{"compound": "fluorite-type PtAl2", "space_group": "No. 225", "method": "TPSS", "calculated VBM–CBM gap [eV]": 0.00, "experiment": "band gap = 0 eV (a metal, no gap)"}
{"compound": "VWS3Te", "space_group": "P3m1", "method": "PBE", "average DOS within approximately ±0.2 eV of the Fermi level [states/eV per atom]": 0.392, "near-EF spin polarization [%]": -51.80, "largest atomic spin magnetic moment [Bohr magnetons]": 0.882}
{"compound": "orthorhombic WTi2VS8", "space_group": "No. 35", "system": "biaxial ε∥ = +3.6%, (001) plane", "method": "r2SCAN", "average DOS within approximately ±0.4 eV of the Fermi level [states/eV per atom]": 0.589, "E_strained − E_unstrained [meV/atom]": 26.89, "average in-plane normal stress (+ tensile, − compressive) [GPa]": 6.060}
{"compound": "triclinic ordered ZnSn0.25Ge0.25Si0.5N2", "space_group": "No. 1", "system": "under uniaxial strain of -3% in the [100] direction, other dimensions fixed", "method": "PBE", "conduction-band effective mass [m_0]": 0.23}
{"compound": "trigonal ordered In0.5Al0.5Sb", "space_group": "No. 156", "method": "HSE06@PBE", "calculated minimum direct band gap [eV]": 1.077}
{"compound": "cubic AlN", "space_group": "No. 216", "method": "LDA", "low-frequency dielectric constant": 8.3, "experiment": "AlN (F-43m): static permittivity = 8.07 (film, from the ellipsometric dielectric function)"}
{"compound": "chlorargyrite (AgCl)", "method": "AM05", "average volume per atom [Å^3/atom]": 20.7, "experiment": "volume = 21.33 Å³/atom (diffraction)"}
{"compound": "PbFCl-type YOCl", "method": "GW (G0W0@PBEsol)", "calculated minimum direct band gap [eV]": 6.692}
{"compound": "trigonal ordered In0.75Ga0.25Se0.75S0.25", "space_group": "No. 156", "system": "biaxial ε∥ = -1.5%, (0001) plane", "method": "r2SCAN+D4", "calculated minimum direct band gap [eV]": 1.186}
{"compound": "rhombohedral ordered GeTe0.25Se0.75", "space_group": "No. 160", "system": "+3.6% uniaxial deformation along [0001]", "method": "PBE", "average volume per atom [Å^3/atom]": 25.6}
{"compound": "CdHgSe2", "space_group": "R3m", "method": "PBEsol", "density [g/cc]": 6.852, "average distance from each atom to its closest neighbor [Å]": 2.640, "a-axis lattice constant [Å]": 4.325, "unit-cell parameter c [Å]": 21.14, "⟨dNN⟩ (Se site, 4-fold coordination) [Å]": 2.647}
{"compound": "orthorhombic Mg2CrMn2O8", "space_group": "No. 31", "method": "PBE+U", "largest atomic spin magnetic moment [Bohr magnetons]": 3.130}
{"compound": "monoclinic LiCoF4", "space_group": "No. 14", "system": "without spin polarization", "method": "PBEsol", "remark": "doubtful: it includes the strain energy of another functional's geometry", "energy difference ΔE relative to the calculation started from ferromagnetic (FM) order [meV per Co atom]": -136.5}
{"compound": "Sn4C3Ge", "space_group": "P3m1", "system": "at 8 GPa", "method": "rev-vdW-DF2", "a-axis lattice constant [Å]": 3.609, "unit-cell parameter c [Å]": 12.50, "density [g/cc]": 6.872, "average distance from each atom to its closest neighbor [Å]": 2.213, "min. C–1NN distance [Å]": 2.161, "maximum first-shell bond length around carbon [Å]": 2.191}
{"compound": "rhombohedral La3LuO6", "space_group": "No. 148", "method": "HSE06", "calculated minimum direct band gap [eV]": 5.444}
{"compound": "Li2PbNb2O7", "space_group": "I4/mmm", "method": "WC", "conduction-band effective mass [m_0]": 0.42}
{"compound": "trigonal CdZn2SSe2", "space_group": "No. 156", "system": "external pressure of 1.5 GPa", "method": "vdW-DF-cx", "calculated VBM–CBM gap [eV]": 1.16}
{"compound": "trigonal MgSnN2", "space_group": "No. 156", "method": "BLYP", "average volume per atom [Å^3/atom]": 15.0}
{"compound": "orthorhombic WMoC", "space_group": "No. 30", "system": "+2% uniaxial deformation along [100]", "method": "r2SCAN", "maximum first-shell bond length around tungsten [Å]": 2.130, "average strain perpendicular to the loading direction [%]": -0.555}
{"compound": "In2Ga3P4As", "space_group": "Imm2", "method": "PBE", "conduction-band effective mass [m_0]": 0.05}
{"compound": "trigonal TiTaAl2", "space_group": "No. 156", "system": "biaxial ε∥ = -2.4%, (0001) plane", "method": "SevenNet-l3i5 (machine-learned potential)", "E_strained − E_unstrained [meV/atom]": 6.907, "average in-plane normal stress (+ tensile, − compressive) [GPa]": -2.863}
{"compound": "cubic Ca2TaTiO6", "space_group": "No. 225", "method": "PBE", "density of states at the Fermi energy [states/eV per atom]": 0.207}
{"compound": "cubic SnTe", "method": "PBEsol", "average volume per atom [Å^3/atom]": 31.1, "experiment": "volume = 31.45 Å³/atom (diffraction)"}
{"compound": "orthorhombic ordered Sn0.5Ge0.5O", "space_group": "No. 36", "system": "external pressure of 1.5 GPa", "method": "rev-vdW-DF2", "maximum first-shell bond length around tin [Å]": 2.445, "ΔV/V [%]": -4.614}
{"compound": "rock salt PbSe", "space_group": "No. 225", "method": "optB88-vdW", "average volume per atom [Å^3/atom]": 30.3, "experiment": "volume = 28.45 Å³/atom (120 K, diffraction)"}
{"compound": "trigonal ordered Sn0.25Si0.25Ge0.5", "space_group": "No. 156", "system": "-3% uniaxial deformation along [11-20]", "method": "LDA", "average volume per atom [Å^3/atom]": 23.9}
{"compound": "cubic NbMo", "space_group": "No. 221", "method": "r2SCAN", "average DOS within approximately ±0.2 eV of the Fermi level [states/eV per atom]": 0.567, "mean Fermi speed [10⁵ m/s]": 8.563}
{"compound": "Sn2SSe3", "space_group": "P3m1", "method": "PBE", "calculated minimum direct band gap [eV]": 0.925}
{"compound": "wurtzite ZnTe", "space_group": "P63mc", "method": "AM05", "calculated minimum direct band gap [eV]": 1.289, "experiment": "ZnTe (P63mc): band gap = 2.3 eV (nanostructure, micro-photoluminescence of single nanowires at room temperature)"}
{"compound": "rhombohedral K2CdSe2O6", "space_group": "No. 166", "system": "biaxial ε∥ = -0.5%, (0001) plane", "method": "PBE", "E_strained − E_unstrained [meV/atom]": 0.408, "average in-plane normal stress (+ tensile, − compressive) [GPa]": -0.585}
{"compound": "cubic IrNiSi", "space_group": "No. 216", "method": "PBE", "average volume per atom [Å^3/atom]": 14.3}
{"compound": "BaSrZr2O6", "space_group": "P4/mmm", "system": "at 8 GPa", "method": "PBE", "average volume per atom [Å^3/atom]": 14.2}